Simulation summary

DFT-r2SCAN gives Cu₂HgS₄Si (Pc, #7) ([001]–[010] shear strain: +3%) a softest optical mode frequency at q = 0 (negative if unstable) of 38.40 cm-1.

DFT-PBEsol gives Br₄Cl₂InRbSn (C2, #5) (-0.8% biaxial strain parallel to (001)) an average ε_∞ of 3.413 and a long-wavelength refractive index n_∞ averaged over polarisation directions of 1.847.

r²SCAN+D3(BJ)-ATM gives Mg₂WO₅ (magnesium tungsten oxide) (Cmcm, #63) a softest optical mode frequency at q = 0 (negative if unstable) of 22.42 cm-1, an average ε_∞ of 3.857 and a long-wavelength refractive index n_∞ averaged over polarisation directions of 1.964.

r²SCAN+SOC gives RbCdCl₃ (rubidium cadmium chloride) (P6₃/mmc, #194) a CBM effective mass of 0.43 mₑ.

HISS predicts that Heusler AlCu₂Ti (uniaxial strain ε = +1.5% along [110]) has a calculated energy gap of 0.00 eV.

DFT-r2SCAN predicts that intermetallic Sr₅CaAg₄Zn₂ (C2/m, #12) (at a pressure of 4 GPa) has an electronic density of states near the Fermi level (within about 0.4 eV) of 0.683 states/eV per atom.

r²SCAN+D3(BJ) predicts that SSb₂SeTe (P2₁/m, #11) (+2% biaxial strain parallel to (010)) has a calculated min. direct gap of 0.615 eV.

MACE-MPA-0 (machine-learned potential) predicts that intermetallic Sc₂IrPd (P4/mmm, #123) has a bulk modulus K of 131 GPa.

PBEsol+SOC predicts that intermetallic Hf₂Mn₃Ir (R3̄m, #166) (-2% biaxial strain parallel to (112̄0)) (remark: not the ground state) has a magnetic moment of 0.85 Bohr magnetons per atom.

DFT-HSE06 predicts that O₈Se₃Te (C2, #5) has a calculated energy gap of 4.06 eV.

DFT-PBEsol predicts that intermetallic MoNi₃Zn₂ (P4/mmm, #123) has an electronic density of states near the Fermi level (within about 0.2 eV) of 0.556 states/eV per atom, a Voigt–Reuss–Hill shear modulus of 89.74 GPa, a polycrystalline Young's modulus (Hill) of 233.8 GPa, a C11 of 332.9 GPa, a C12 of 108.2 GPa and a C13 of 165.3 GPa.

DFT-HSE06 gives RbYO₂ (rubidium yttrium oxide) (P6₃/mmc, #194) a calculated min. direct gap of 5.335 eV.

DFT-r2SCAN gives Br₄I₂IrLiRb₂ (C2/m, #12) a highest Γ-point phonon frequency of the simulation cell of 271.7 cm-1 and an energy relative to the composition-weighted average of Rb₂LiIrBr₆ and Rb₂LiIrI₆ in their P3̄m1 forms of -0.672 meV/atom.

rVV10 gives SeSnTe (P1, #1) an electronic density of states near the Fermi level (within about 0.4 eV) of 0.553 states/eV per atom, a highest Γ-point phonon frequency of the simulation cell of 158.7 cm-1 and an energy relative to the composition-weighted average of SnSe₂ and SnTe₂ in their P3̄m1 forms of 20.06 meV/atom.

DFT-PBEsol predicts that Mg₂Na₂O₇Si₂ (P3̄1m, #162) has a calculated energy gap of 4.03 eV.

DFT-HSE06 predicts that WZrC₂ (tungsten zirconium carbide) (P6̄, #174) has a calculated energy gap of 0.00 eV.

DFT (LDA) predicts that C₄SiTaTi₂ (P3m1, #156) (uniaxial strain ε = -1.6% along [0001]) has an average volume per atom of 12.3 Å3/atom.

DFT-r2SCAN gives intermetallic TiIrRhPt (Pmmm, #47) a density of 15.56 g cm⁻³, a ⟨d_NN⟩ of 2.712 Å, an average distance from Pt to its 12 nearest neighbors of 2.728 Å and an average distance from Rh to its 12 nearest neighbors of 2.728 Å.

r²SCAN+rVV10 gives MgPb₂S₃ (magnesium lead sulfide) (P3m1, #156) (remark: doubtful: it includes the strain energy of another functional's geometry) an enthalpy of formation of -0.86 eV/atom.

MACE-MPA-0 (machine-learned potential) predicts that intermetallic Fe₃Zn (Pm3̄m, #221) has an average volume per atom of 12.2 Å3/atom.

DFT (LDA) gives hexagonal-diamond Ge (P63/mmc) (+1% uniaxial strain along [1-100]) (remark: without LO-TO splitting) an ω_max(Γ) of 293 cm-1. When unstrained Ge (4-layer polytype, P63/mmc) is measured, the highest zone-centre phonon is 299 cm⁻¹ (powder, Raman).

HSE06+BSE predicts that Cs₂ZrCl₆ (cesium zirconium chloride) (P3̄m1, #164) (uniaxial strain ε = +1.5% along [11̄00]) has a binding energy E_b of the lowest-energy direct exciton of 2.016 eV, an E_X (lowest bright state) of 3.580 eV and a BSE refractive index at 589 nm of 1.882.

PET-MAD-S 1.6 (machine-learned potential) gives CHfNNb (P6̄m2, #187) a C44 of 135.5 GPa, a Voigt-Reuss-Hill Poisson ratio ν_VRH of 0.235, an isotropic aggregate V_P of 6.645 km s⁻¹, a polycrystalline shear wave velocity of 3.909 km s⁻¹ and a Debye temperature (elastic) of 571.8 K.

BLYP predicts that intermetallic AuCu₂Zn (I4̄m2, #119) has an electronic density of states near the Fermi level (within about 0.2 eV) of 0.285 states/eV per atom and an average Fermi velocity of 11.54 10⁵ m/s.

LAK gives TiSi2C3 (P3m1) (remark: doubtful) a CBM effective mass of 0.73 mₑ.

PET-OMat-S+D3(BJ) (machine-learned potential) gives AsBrCl₂ (P1, #1) (at a pressure of 2 GPa) a softest optical mode frequency at q = 0 (negative if unstable) of 70.95 cm-1.

DFT-r2SCAN predicts that ordered SnSe₁.₂₅S₀.₇₅ (Cm, #8) (remark: doubtful) has an orientationally averaged effective hole mass (harmonic average) of 0.654 mₑ.

revTPSS gives CHf₂S MAX phase an enthalpy of formation of -1.49 eV/atom.

PET-OMat-S (machine-learned potential) gives La₂RhGe (lanthanum rhodium germanide) (Amm2, #38) a Voigt–Reuss–Hill shear modulus of 15.73 GPa, a polycrystalline Young's modulus (Hill) of 43.69 GPa, a Voigt-Reuss-Hill Poisson ratio ν_VRH of 0.389, an isotropic aggregate V_P of 3.436 km s⁻¹, a polycrystalline shear wave velocity of 1.463 km s⁻¹ and a Debye temperature (elastic) of 167.0 K.

DFT-PBEsol predicts that intermetallic MgScAuCu (F4̄3m, #216) (in the MgScIrCu lattice) has an electronic density of states near the Fermi level (within about 0.2 eV) of 0.521 states/eV per atom, an average Fermi velocity of 6.130 10⁵ m/s, an orientationally averaged unscreened plasma frequency of 5.899 eV and a ⟨ρλ⟩ (orientational average) of 9.285 10⁻¹⁶ Ω m².

HSE12s gives C₂PTa₃ (P6₃/mmc, #194) (in the Zr₃C₂P lattice) an electronic density of states near the Fermi level (within about 0.4 eV) of 0.441 states/eV per atom.

HSE12s predicts that VPb₂Br₆ (vanadium lead bromide) (C2/m, #12) (in the VPb₂I₆ lattice) has a magnetic moment of 0.33 Bohr magnetons per atom.